When V4MoMn5 (P4/mmm, no. 123) is calculated with PET-OMat-S (machine-learned potential), the G_VRH is 106.7 GPa, the Hill-averaged Young's modulus is 275.7 GPa, the c11 is 401.3 GPa, the c12 is 108.0 GPa, the c13 is 141.8 GPa and the c33 is 402.4 GPa.
When Fe4Co6Ni5Pd (P1, no. 1) is calculated with EAM (force field), the G_VRH is 54.95 GPa, the Hill-averaged Young's modulus is 147.7 GPa, the largest normal-mode wavenumber at the simulation cell's Brillouin-zone center is 306.5 1/cm, the ν (Hill average) is 0.344, the isotropic aggregate V_P is 5.101 km/s and the aggregate shear-wave velocity V_S is 2.489 km/s.
We ran HSE06 on Pd2CoCuIn8 (I4/mmm, no. 139) (remark: doubtful) and found that its G_VRH is 30.95 GPa, its Hill-averaged Young's modulus is 82.60 GPa, its mixing energy relative to PdCoIn4 and PdCuIn4 in the P4/mmm structure is -11.54 meV/atom, its ν (Hill average) is 0.334, its isotropic aggregate V_P is 3.881 km/s and its aggregate shear-wave velocity V_S is 1.936 km/s.
When Sc4AsTe4 (I4/m, no. 87) is calculated with PET-OMAD-S (machine-learned potential), the G_VRH is 38.10 GPa, the Hill-averaged Young's modulus is 92.83 GPa, the c11 is 121.8 GPa, the c12 is 22.04 GPa, the c13 is 15.86 GPa and the c33 is 144.0 GPa.
We ran vdW-DF2 on ordered GaP0.5Sb0.5 (Pmn21, no. 31) and found that its G_VRH is 29.67 GPa, its Hill-averaged Young's modulus is 72.37 GPa, its ν (Hill average) is 0.220, its Vickers hardness (empirical model) is 4.480 GPa, its isotropic aggregate V_P is 4.316 km/s and its aggregate shear-wave velocity V_S is 2.587 km/s.
When HfAuCuZn (F-43m, no. 216) is calculated with PET-OMat-S (machine-learned potential), the G_VRH is 22.10 GPa, the Hill-averaged Young's modulus is 62.79 GPa, the c11 is 142.3 GPa, the c12 is 127.0 GPa, the c44 is 43.34 GPa and the ν (Hill average) is 0.421.
When Ta2W2Mo (R-3m, no. 166) is calculated with MACE-MPA-0 (machine-learned potential), the G_VRH is 103.1 GPa, the Hill-averaged Young's modulus is 277.4 GPa, the c11 is 424.5 GPa, the c12 is 222.5 GPa, the c13 is 240.5 GPa and the c33 is 442.7 GPa.
We ran r²SCAN on MgIn2SnO6 (R3, no. 146) and found that its G_VRH is 77.19 GPa, its Hill-averaged Young's modulus is 200.2 GPa, its c11 is 297.1 GPa, its c12 is 138.1 GPa, its c13 is 98.80 GPa and its c33 is 231.7 GPa.
We ran PBEsol on ordered Cd0.8Hg0.2S0.8Te0.2 (Imm2, no. 44) and found that its G_VRH is 15.98 GPa, its Hill-averaged Young's modulus is 43.78 GPa, its ν (Hill average) is 0.370, its isotropic aggregate V_P is 3.696 km/s and its aggregate shear-wave velocity V_S is 1.679 km/s.
We ran GFN1-xTB (tight binding) on Ti4ZnN3 (P63/mmc, no. 194) and found that its G_VRH is 87.69 GPa, its Hill-averaged Young's modulus is 224.7 GPa, its c11 is 310.8 GPa, its c12 is 126.6 GPa, its c13 is 98.72 GPa and its c33 is 276.6 GPa.
We ran PBEsol on ordered AgAlS1.5Te0.5 (C2, no. 5) and found that its G_VRH is 18.86 GPa, its Hill-averaged Young's modulus is 51.56 GPa, its largest normal-mode wavenumber at the simulation cell's Brillouin-zone center is 424.9 1/cm, its ν (Hill average) is 0.367, its isotropic aggregate V_P is 4.457 km/s and its aggregate shear-wave velocity V_S is 2.044 km/s.
When MgScZr2 (P4mm, no. 99) is calculated with PET-MAD-S 1.6 (machine-learned potential), the G_VRH is 18.91 GPa, the Hill-averaged Young's modulus is 51.10 GPa, the c11 is 102.8 GPa, the c12 is 18.61 GPa, the c13 is 48.80 GPa and the c33 is 76.52 GPa.
When CdSbP (C2) is calculated with PBEsol, the G_VRH is 20.16 GPa, the Hill-averaged Young's modulus is 51.80 GPa, the ν (Hill average) is 0.285, the isotropic aggregate V_P is 3.431 km/s and the aggregate shear-wave velocity V_S is 1.882 km/s.
We ran PET-OMAD-S (machine-learned potential) on Hf5TiN5 (C2/m, no. 12) and found that its G_VRH is 128.0 GPa, its Hill-averaged Young's modulus is 323.0 GPa, its ν (Hill average) is 0.262, its isotropic aggregate V_P is 5.592 km/s, its aggregate shear-wave velocity V_S is 3.175 km/s and its Θ_D (elastic) is 458.9 K.
We ran PET-MAD-S 1.6 (machine-learned potential) on ordered Rb0.5Na0.5MgBi (P4mm, no. 99) and found that its G_VRH is 10.70 GPa, its Hill-averaged Young's modulus is 26.14 GPa, its c11 is 51.65 GPa, its c12 is 2.37 GPa, its c13 is 9.02 GPa and its c33 is 15.10 GPa.
When Ta3TiRu2Rh2Co4Al4 (Fmm2, no. 42) is calculated with PET-OMat-S (machine-learned potential), the G_VRH is 74.15 GPa, the Hill-averaged Young's modulus is 198.1 GPa, the largest normal-mode wavenumber at the simulation cell's Brillouin-zone center is 332.2 1/cm, the mixing energy relative to Ti2RuRhCo2Al2 and Ta2RuRhCo2Al2 in the P-4m2 structure is 0.880 meV/atom, the ν (Hill average) is 0.336 and the isotropic aggregate V_P is 5.494 km/s.
When AlP3 (R-3m, no. 166) is calculated with PET-OMAD-S (machine-learned potential), the G_VRH is 35.71 GPa, the Hill-averaged Young's modulus is 92.05 GPa, the c11 is 149.4 GPa, the c12 is 52.57 GPa, the c13 is 44.77 GPa and the c33 is 91.71 GPa.
When Pd6Sb2P (P-62m) is calculated with PET-MAD-S 1.6 (machine-learned potential), the G_VRH is 25.56 GPa, the Hill-averaged Young's modulus is 71.97 GPa, the c11 is 187.1 GPa, the c12 is 123.1 GPa, the c13 is 113.8 GPa and the c33 is 132.1 GPa.
We ran PBEsol on SrCaGe (P4/nmm, no. 129) and found that its G_VRH is 19.60 GPa, its Hill-averaged Young's modulus is 49.12 GPa, its c11 is 65.59 GPa, its c12 is 4.10 GPa, its c13 is 25.33 GPa and its c33 is 61.04 GPa.
When RuCu2Al6 (P-3m1, no. 164) is calculated with PET-MAD-S 1.6 (machine-learned potential), the G_VRH is 48.67 GPa, the Hill-averaged Young's modulus is 126.4 GPa, the c11 is 172.9 GPa, the c12 is 79.79 GPa, the c13 is 64.59 GPa and the c33 is 179.8 GPa.
When TiTaC (P3m1) is calculated with PET-OMat-S (machine-learned potential) (remark: doubtful: the cell is unstable against strain in DFT), the G_VRH is 83.24 GPa, the Hill-averaged Young's modulus is 216.8 GPa, the c11 is 375.2 GPa, the c12 is 90.19 GPa, the c13 is 87.05 GPa and the c33 is 363.0 GPa.
When Sr3Cu3Zn8 (Immm) is calculated with SevenNet-l3i5 (machine-learned potential), the G_VRH is 19.11 GPa, the Hill-averaged Young's modulus is 50.34 GPa and the ν (Hill average) is 0.317.
When MgIrCoAl (F-43m) is calculated with PET-OMat-S (machine-learned potential), the G_VRH is 84.95 GPa, the Hill-averaged Young's modulus is 215.4 GPa, the c11 is 241.6 GPa, the c12 is 111.0 GPa, the c44 is 101.3 GPa and the ν (Hill average) is 0.268.
We ran Stillinger-Weber (force field) on ordered Cd0.2Zn0.8Se0.7S0.1Te0.2 (C2, no. 5) and found that its G_VRH is 28.65 GPa, its Hill-averaged Young's modulus is 75.37 GPa, its largest normal-mode wavenumber at the simulation cell's Brillouin-zone center is 412.1 1/cm, its mixing energy relative to CdZn4Se4Te and CdZn4S4Te in the Imm2 structure is 0.760 meV/atom, its ν (Hill average) is 0.315 and its isotropic aggregate V_P is 4.445 km/s.
When bcc lithium metal is calculated with PET-OMat-S (machine-learned potential), the G_VRH is 3.77 GPa, the Hill-averaged Young's modulus is 10.32 GPa, the c11 is 13.96 GPa, the c12 is 12.72 GPa, the c44 is 9.79 GPa and the ν (Hill average) is 0.369. When Li (Im-3m) is measured, the shear modulus is 4.4 GPa (Voigt-Reuss-Hill average of measured elastic constants), the Young's modulus is 11.7 GPa (bcc), the C11 is 13.5 GPa (bcc, 298 K), the C12 is 11.4 GPa (300 K), the C44 is 8.78 GPa (bcc, single crystal, 298 K) and the Poisson's ratio is 0.36 (bcc, polycrystal, derived from measured elastic moduli).
We ran PET-OMAD-S (machine-learned potential) on W2IrRh5 (Amm2, no. 38) and found that its G_VRH is 143.2 GPa, its Hill-averaged Young's modulus is 371.3 GPa, its ν (Hill average) is 0.297, its isotropic aggregate V_P is 5.563 km/s, its aggregate shear-wave velocity V_S is 2.991 km/s and its Θ_D (elastic) is 413.2 K.
We ran PET-OMat-S (machine-learned potential) on HfZr2NbN4 (P4/mmm, no. 123) and found that its G_VRH is 126.0 GPa, its Hill-averaged Young's modulus is 324.0 GPa, its c11 is 418.5 GPa, its c12 is 228.8 GPa, its c13 is 110.6 GPa and its c33 is 529.3 GPa.
When RbCdIrCl6 (P312, no. 149) is calculated with MACE-MPA-0+D3(BJ) (machine-learned potential), the G_VRH is 7.34 GPa, the Hill-averaged Young's modulus is 19.13 GPa, the c11 is 40.43 GPa, the c12 is 21.24 GPa, the c13 is 11.16 GPa and the c33 is 12.43 GPa.
When Ti6CoGa2 (P-62m, no. 189) is calculated with HSE06, the G_VRH is 72.55 GPa, the Hill-averaged Young's modulus is 185.1 GPa, the c11 is 221.5 GPa, the c12 is 108.0 GPa, the c13 is 90.98 GPa and the c33 is 216.5 GPa.
When LaIrRhO6 (P312, no. 149) is calculated with MACE-MPA-0 (machine-learned potential) (remark: not the ground state), the G_VRH is 42.21 GPa, the Hill-averaged Young's modulus is 114.4 GPa, the largest normal-mode wavenumber at the simulation cell's Brillouin-zone center is 614.6 1/cm, the mixing energy relative to LaIr2O6 and LaRh2O6 in the P-31m structure is -25.41 meV/atom, the ν (Hill average) is 0.355 and the isotropic aggregate V_P is 5.150 km/s.
We ran PET-MAD-S 1.6 (machine-learned potential) on NbPd (C2/m, no. 12) and found that its G_VRH is 48.35 GPa, its Hill-averaged Young's modulus is 133.0 GPa, its ν (Hill average) is 0.375, its isotropic aggregate V_P is 4.910 km/s, its aggregate shear-wave velocity V_S is 2.195 km/s and its Θ_D (elastic) is 289.6 K.
When GaAl3N2P2 (P3m1) is calculated with PBEsol, the G_VRH is 51.43 GPa, the Hill-averaged Young's modulus is 134.2 GPa, the c11 is 178.6 GPa, the c12 is 71.77 GPa, the c13 is 75.35 GPa and the c33 is 234.4 GPa.